Simulation summary

optB86b-vdW predicts that mercury(II) chloride in Pnma, orthorhombic has a formation energy of -0.76 eV per atom. Experimentally, it has a formation enthalpy of -224.3 kJ/mol (298.15 K).
r2SCAN+rVV10 gives terbium nitride in Fm-3m, cubic an isotropic shear modulus of 132 GPa, an isotropic Young's modulus of 317 GPa, an isotropic Poisson's ratio of 0.199, an elastic constant C11 of 366 GPa, an elastic constant C12 of 80.2 GPa and an elastic constant C13 of 80.2 GPa.
BEEF-vdW gives hydrogen trititanate in C2/m, monoclinic a lattice constant a of 16.531 Å, a lattice constant b of 3.754 Å, a lattice constant c of 9.613 Å and a cell angle β of 98.80 degrees.
LAK gives marcasite-type iron diselenide a volume of 21.5 Å³ per atom. Experiment gives it a volume of 16.52 Å³/atom (198 K, diffraction).
HSE predicts that chalcopyrite zinc germanium phosphide has a theoretical band gap of 1.93 eV. Measurements on ZnGeP2 (I-42d) find a band gap of 2.2 eV (chalcopyrite, 298 K).
rev-vdW-DF2 predicts that NiPS3 in C2/m (remark: in its own antiferromagnetic order) has a net magnetic moment of 0.00 μB per atom.
rVV10 gives P-phase NaNbO3 in Pbcm a volume of 12.2 Å³ per atom. Experimentally, it has a volume of 11.92 Å³/atom (diffraction).
revPBE gives cubic cesium silver bismuth bromide a lattice constant a of 11.727 Å. When Cs2AgBiBr6 (Fm-3m) is measured, a = 11.271 Å (double perovskite).
HSEsol gives cubic barium zirconate (remark: the highest polar mode's) a TO phonon at Γ of 519 cm⁻¹.
vdW-DF2 predicts that perovskite praseodymium scandate has a volume of 14.0 Å³ per atom. Experimentally, it has a volume of 13.01 Å³/atom (298 K, diffraction).
PBE+D3 predicts that K2NiF4-type distrontium ruthenate has a formation energy of -2.18 eV per atom.
LDA predicts that La2MgTiO6 in P21/c has a theoretical band gap of 3.25 eV.
B3LYP predicts that BaYb2CuO5 in Pnma, orthorhombic (remark: of the electrons alone, at long wavelengths) has a refractive index of 2.07 and a birefringence of 0.0677.
PBE+D3 predicts that Zr5Sn3 in P63/mcm has a volume of 22.1 Å³ per atom.
HSE06+D3 predicts that cubic SrTiO3 in Pm-3m has a lattice constant a of 3.861 Å. In the lab, it shows a = 3.905 Å (cubic perovskite, bulk).
HLE17 predicts that zircon-type yttrium arsenate in I41/amd, tetragonal (r2SCAN-optimized structure) has a theoretical band gap of 4.63 eV.
r2SCANh predicts that niobium iron antimonide half-Heusler has a lattice constant a of 5.899 Å. When it is measured, a = 5.949 Å (polycrystal, 95.1% dense, X-ray diffraction).
PBE0 predicts that NbRh3 in Pm-3m has a bulk modulus of 290 GPa.
r2SCAN+D3, with HSE06's ε∞ predicts that orthoferrite YFeO3 has a static dielectric constant of 28.0.
r2SCAN+D3 predicts that Heusler Co2TiSn in Fm-3m has a lattice constant a of 6.023 Å. In experiments on it, a = 6.07 Å (L2_1 full Heusler).
PBE0 gives garnet-type Co3Al2Si3O12 an isotropic shear modulus of 90.5 GPa, an isotropic Young's modulus of 233 GPa, an isotropic Poisson's ratio of 0.287, an elastic constant C11 of 308 GPa, an elastic constant C12 of 119 GPa and an elastic constant C13 of 119 GPa.
revPBE predicts that Ag2PdO2 in Immm, orthorhombic has a theoretical band gap of 0.00 eV.
r2SCANh predicts that scheelite-type BaMoO4 in I41/a (on the r2SCAN structure) has a theoretical band gap of 5.35 eV. When it is measured, the optical gap is 4.3 eV (scheelite, powder, solid-state synthesis at 900 C, crystallite size 154 nm, UV-Vis absorption).
GGA-PBEsol predicts that rock-salt PbSe in Fm-3m has a volume of 28.3 Å³ per atom. When it is measured, the volume is 28.45 Å³/atom (120 K, diffraction).
r2SCANh predicts that lithium nitrate in R-3c, rhombohedral has a theoretical band gap of 4.78 eV.
r2SCAN0 gives NaAsS2 in P21/c, monoclinic a theoretical least direct gap of 2.89 eV. In the lab, it shows a band gap of 2.23 eV.
r²SCAN gives tolbachite (copper(II) chloride) in C2/m, monoclinic a theoretical band gap of 1.19 eV.
BEEF-vdW predicts that BaV6O11 in P63/mmc, hexagonal has a formation energy of -2.46 eV per atom.
HSEsol predicts that NaCl-type ytterbium monosulfide (remark: without LO-TO splitting) has a highest zone-center phonon frequency of 196 cm⁻¹. When it is measured, the zone-centre TO phonon is 195 cm⁻¹ (300 K).
GGA-PBE gives tetragonal BaTiO3 in P4mm a lattice constant a of 3.989 Å and a lattice constant c of 4.190 Å. Measurements on it find a = 4, c = 4.03 Å (tetragonal perovskite (E2_1)).
revPBE gives BaHgSe2 in Pmc21 a formation energy of -1.10 eV per atom.
optB88-vdW gives beta-tungsten oxide (W10O29) a net magnetic moment of 0.00 μB per atom.